[r2SCAN+D4] ordered Mg0.25Cd0.75F2 (space group Immm, #71): static permittivity = 7
[DFT (PBEsol)] C2 Cs1 Cu1 (space group P42/mmc, #131), ε_[110] = -0.75%, uniaxial: static permittivity = 7
[DFT (PBEsol)] Cl6 Sn1 Zr1 (space group R-3, #148): static permittivity = 38
[DFT (r2SCAN)] Ag1 As1 Li2 S4 (space group I-42m, #121), +3% (100) biaxial strain: static permittivity = 8
[DFT (PBEsol)] Ga2Al3P3As2 (space group Imm2), at 1 GPa: static permittivity = 12
[DFT (r2SCAN)] In4 La1 O12 Y3 (space group Pm, #6): static permittivity = 28
[DFT (r2SCAN)] Ca2 O7 Ta2 (space group C2/m, #12): static permittivity = 9; vs lab value: Ca2 O7 Ta2 (monoclinic weberite polytype): static permittivity 22.6 (ceramic, microwave frequency, corrected for porosity)
[DFT (r2SCAN)] B2 C2 Mg1 (space group Pnnm, #58), shear strain of +5.4% between the [010] and [001] directions: static permittivity = 12
[DFT (PBEsol)] Ba1 Mo1 O4 (space group Cmcm, #63): static permittivity = 7; vs lab value: Ba1 Mo1 O4 (I41/a): static permittivity 8.6 (polycrystal, microwave dielectric measurement)
[DFT (PBEsol)] ordered Cs1.5K0.5AgP (space group Pm, #6) (remark: doubtful): static permittivity = 13
[DFT (PBEsol)] ordered Sr2OI0.5Br1.5 (space group Cm, #8): static permittivity = 11
[DFT (PBEsol)] ScKTe2 (space group P-3m1) (remark: doubtful): static permittivity = 17
[DFT (PBEsol)] Hg2SiSe2S2 (space group P1) (remark: doubtful): static permittivity = 16
[DFT (r2SCAN)] Sr4PBiO (space group I4mm): static permittivity = 22
[DFT (PBEsol)] Al2 Sr1 Te4 (space group I422, #97), -0.75% (001) biaxial strain: static permittivity = 12
[DFT (PBEsol)] Al1 Ga1 In1 P3 (space group Pmm2, #25): static permittivity = 12